{"compound": "CuIr2Ba", "space_group": "R3m, #160", "method": "hybrid DFT (HSE06)", "cell volume per atom [A^3/atom]": 23}
{"compound": "Au2Cu3", "space_group": "I4/mmm", "method": "SevenNet-0 (machine-learned potential)", "formation energy from the elements [eV atom⁻¹]": 0.0}
{"compound": "ZnPbPAs", "space_group": "R3m", "method": "DFT (r2SCAN)", "density of states within about 0.2 eV of the Fermi energy [states/eV per atom]": 0.059}
{"compound": "Cu2Pt2Ba", "space_group": "I4/mmm, #139", "method": "optPBE-vdW", "density of states within about 0.2 eV of the Fermi energy [states/eV per atom]": 0.405}
{"compound": "Al3Co", "space_group": "P63/mmc, #194", "method": "PET-OMat-S (machine-learned potential)", "bulk elastic modulus [GPa]": 124}
{"compound": "half-Heusler ZnLiP", "method": "DD-RSH-CAM", "calculated bandgap energy [eV]": 1.9, "experiment": "band gap = 2.04 eV (optical measurement at room temperature)"}
{"compound": "NaBO2", "space_group": "C2/c, #15", "method": "HSE06+BSE", "lowest direct exciton binding energy [eV]": 1.357, "n at 589 nm including e–h interaction": 1.597, "experiment": "NaBO2 (R-3c): refractive index = 1.57 (at 589 nm, middle principal value)"}
{"compound": "VCa2AsO7", "space_group": "Cm, #8", "system": "uniaxial [100] strain of +1%", "method": "mBEEF", "energy relative to the unstrained structure [meV/atom]": 0.286, "uniaxial stress σ (positive in tension) [GPa]": 0.643}
{"compound": "TaTi2Ge3", "space_group": "P2/m, #10", "method": "MACE-MPA-0 (machine-learned potential)", "lowest zone-center optical phonon frequency (negative if imaginary) [cm-1]": -33.75}
{"compound": "SbBr3", "space_group": "P-1, #2", "system": "at p = 4 GPa", "method": "evGW0@r2SCAN", "calculated bandgap energy [eV]": 3.0}
{"compound": "PbAlRe", "space_group": "I4mm, #107", "method": "DFT (PBEsol)", "formation energy from the elements [eV atom⁻¹]": 0.4}
{"compound": "B20 NiSi", "system": "uniaxial [001] strain of +2.4%", "method": "DFT (r2SCAN)", "cell volume per atom [A^3/atom]": 11, "experiment": "unstrained NiSi (Pnma): volume = 12.10 Å³/atom (diffraction)"}
{"compound": "AlB2-type NbB2", "space_group": "P6/mmm", "system": "+1.6% biaxial strain in the (10-10) plane", "method": "PET-OMAD-S (machine-learned potential)", "cell volume per atom [A^3/atom]": 9}
{"compound": "ZnHgCd3STe4", "space_group": "Cm, #8", "method": "DFT (PBEsol)", "remark": "doubtful: the gap is so narrow that the bands may be inverted", "average electron effective mass [m_e]": 0.03}
{"compound": "WCaO4", "space_group": "I41/a, #88", "system": "uniaxial [001] strain of +3%", "method": "hybrid DFT (HSE06)", "calculated minimum direct band gap [eV]": 5.844, "energy relative to the unstrained structure [meV/atom]": 3.465, "uniaxial stress σ (positive in tension) [GPa]": 2.730}
{"compound": "WTa2Ti", "space_group": "P4/mmm, #123", "system": "constrained to the TiTa2Cr lattice", "method": "HISS+SOC", "density of states within about 0.2 eV of the Fermi energy [states/eV per atom]": 0.880, "mean carrier speed at the Fermi energy [10⁵ m/s]": 4.689}
{"compound": "CuAg5", "space_group": "Pmmm, #47", "method": "hybrid DFT (HSE06)", "density of states within about 0.2 eV of the Fermi energy [states/eV per atom]": 0.223}
{"compound": "spinel In2CdO4", "space_group": "Fd-3m, #227", "method": "hybrid DFT (HSE06)", "lowest zone-center optical phonon frequency (negative if imaginary) [cm-1]": 90.12}
{"compound": "SnZrBa2O6", "space_group": "Fm-3m, #225", "method": "DFT (PBEsol)", "cell volume per atom [A^3/atom]": 14}
{"compound": "Pb4MgTe2S2Se", "space_group": "C2/m, #12", "method": "DFT (r2SCAN)", "remark": "doubtful: the cell and its end members may not have kept one structure", "excess enthalpy over a mechanical mixture of C2/m MgPb4S4Se and C2/m MgPb4Te4Se [meV/atom]": 35.11}
{"compound": "CuInO2", "space_group": "C2/m", "method": "DFT (r2SCAN)", "shear modulus (VRH average) [GPa]": 38.19, "E_VRH [GPa]": 105.0, "VRH Poisson's ratio": 0.375, "longitudinal sound velocity v_l (polycrystalline) [km s⁻¹]": 5.482, "shear sound speed (polycrystalline) [km s⁻¹]": 2.453, "elastic Debye temperature θ_D [K]": 343.8}
{"compound": "MoNbSi4", "space_group": "P4/mmm, #123", "method": "WC", "formation energy from the elements [eV atom⁻¹]": -0.5}
{"compound": "SnAg4In", "space_group": "C2/m, #12", "method": "DFT (PBEsol)", "remark": "without LO-TO splitting", "top zone-centre optical mode [cm-1]": 155}
{"compound": "CaSr2BaTe4", "space_group": "P2/m, #10", "system": "+0.5% (100) biaxial strain", "method": "DFT (r2SCAN)", "remark": "without LO-TO splitting", "top zone-centre optical mode [cm-1]": 165}
{"compound": "In4NP3", "space_group": "Pmm2, #25", "method": "DFT (r2SCAN)", "lowest zone-center optical phonon frequency (negative if imaginary) [cm-1]": 61.53}
{"compound": "PbTlRh2Ca", "space_group": "I4mm, #107", "system": "at p = 5 GPa", "method": "HSE12s", "density of states within about 0.2 eV of the Fermi energy [states/eV per atom]": 0.339}
{"compound": "tetragonal rutile SnO2", "method": "DFT (PBEsol)", "cell volume per atom [A^3/atom]": 12, "experiment": "volume = 11.92 Å³/atom (diffraction)"}
{"compound": "PtBaNa2O4", "space_group": "I-4m2, #119", "method": "DFT (PBEsol)", "elastic constant C33 [GPa]": 82.79, "elastic constant C44 [GPa]": 21.72, "VRH Poisson's ratio": 0.291, "longitudinal sound velocity v_l (polycrystalline) [km s⁻¹]": 4.230, "shear sound speed (polycrystalline) [km s⁻¹]": 2.297, "elastic Debye temperature θ_D [K]": 309.2}
{"compound": "InAuHf", "space_group": "F-43m, #216", "system": "+2% (001) biaxial strain", "method": "PET-OMat-S (machine-learned potential)", "energy relative to the unstrained structure [meV/atom]": 8.625, "mean in-plane normal stress in the tension-positive convention [GPa]": 3.002}
{"compound": "Ru7Co", "space_group": "Fm-3m, #225", "method": "hybrid DFT (HSE06)", "cell volume per atom [A^3/atom]": 13}
{"compound": "Ta2SrBa3S9", "space_group": "P-3m1, #164", "method": "MACE-MPA-0 (machine-learned potential)", "formation energy from the elements [eV atom⁻¹]": -1.5}
{"compound": "MoV2S5Te", "space_group": "P3m1, #156", "method": "r2SCAN+rVV10", "density of states within about 0.2 eV of the Fermi energy [states/eV per atom]": 0.252, "DOS spin polarization near E_F [%]": -65.92, "largest on-site spin moment [μB]": 0.934}